Calculated properties

WC gives cubic RhAl3 (111) [Pm-3m] (film 8.9 angstroms in thickness) a density of states N(E) averaged over approximately E_F ± 0.2 eV of 0.393 states/eV per atom. PBE gives a (11-20) slab of rhombohedral ZnSiN2 (zinc silicon nitride) [R3m] (film 7.6 angstroms in thickness) an ionization energy of 5.52 eV. HSE06@PBE gives orthorhombic CsRbO2 (100) [Imm2] (film 4.2 angstroms in thickness) a calculated lowest direct bandgap of 2.369 eV. PBE gives the (001) surface of TiAl4 [Immm] (14.0 Å film) an average distance from each atom to its closest neighbor of 2.788 Å, a slab thickness between the outermost nuclei of 12.78 Å and a closest atom–atom distance of 2.748 Å. r2SCAN+rVV10 gives a sheet of Ti2Sn2MoSe10 [C2] (1 layer) an E_f of -0.66 eV atom⁻¹. MACE-MPA-0 (machine-learned potential) predicts that tetragonal Ba2SnTiO6 [P4/mmm] has a bulk elastic modulus of 146 GPa. PBEsol predicts that orthorhombic VWSi4 [Cmmm] has an E_f of -0.50 eV atom⁻¹. r2SCAN+SOC predicts that monoclinic YTh3P7Cl [Pm] (middle pair) has a density of states N(E) averaged over approximately E_F ± 0.4 eV of 0.125 states/eV per atom. SevenNet-l3i5 (machine-learned potential) predicts that monoclinic Ni2Cu3 [C2/m] has an E_f of 0.02 eV atom⁻¹. PBEsol gives neutral Pd on the Se site (next to 2 Pd and 2 Ta) in a sheet of PdTa2Se5 (calculated in a cell of 32 atoms) (remark: doubtful) a work function of 4.95 eV. HSE06+D3(BJ) gives a neutral As interstitial in CuPt-ordered GaAlAs2 [R3m] (28-atom cell) (remark: doubtful) a calculated largest gap near E_F of 0.655 eV. PBEsol gives neutral C in an interstitial position in rhombohedral HfZrN2 [R-3m] (calculated in a cell of 28 atoms) a density of states N(E) averaged over approximately E_F ± 0.4 eV of 0.279 states/eV per atom. PET-MAD-S 1.6 (machine-learned potential) predicts that IrAuIn4 [R-3m] has a wavenumber of the lowest-lying optical phonon at the Brillouin zone centre (negative if imaginary) of 43.34 cm⁻¹. Experiment gives the (10-10) surface of GaN (P63mc) an electron affinity of 4.06 eV ((10-10) face, scanning tunnelling spectroscopy in vacuum). PBE+D4 gives wurtzite gallium(III) nitride (10-10) [P63mc] (film 11.2 angstroms in thickness) an E_vac − E_CBM of 4.20 eV. PBE gives a neutral P interstitial in Ga10AlInP10As2 [P1] (24-atom cell, from the pure elements) (remark: doubtful: it includes the strain energy of another functional's geometry) a ΔE_f of 2.79 eV. PBE+D3(BJ) gives neutral Ge on the Si site in hexagonal Ge3Si3N8 [P-6] (28-atom simulation cell, with respect to the elemental phases) (remark: doubtful: it includes the strain energy of another functional's geometry) a ΔE_f of 2.38 eV. PBEsol gives rhombohedral In2ScAlO6 [R3] a static ε_r of 14.4. PBEsol gives a Se substitutional on P (site 8 of 8) in monoclinic In3Al5P8 [Cm] (1-in-16 replacement) a substitutional energy of 0.49 eV. HSE06@PBE predicts that a (001) slab of tetragonal CaWO4 (calcium tungsten oxide) [I41/a] (film 11.5 angstroms in thickness) has a calculated energy gap of 5.79 eV. PBE gives hexagonal ScAuGe [P63mc] (remark: doubtful) a density of states N(E) averaged over approximately E_F ± 0.2 eV of 0.181 states/eV per atom. PBEsol gives rhombohedral TaNbCN (11-20) [R3m] (film 9.4 angstroms in thickness) a work function of 3.96 eV. SevenNet-l3i5 (machine-learned potential) gives a Zn substitutional on Li (site 2 of 2) in tetragonal Li3PSe4 (lithium tetraselenophosphate) [I-42m] (1-in-12 replacement) a substitutional energy of 0.95 eV. PBEsol gives the (100) surface of RuCoSi2 [P21] (4.6 Å film) a net spin moment of 0.00 μ_B/atom. PBE predicts that cotunnite-type lead difluoride (010) (film 7.7 angstroms in thickness) has an E_vac − E_CBM of 2.39 eV.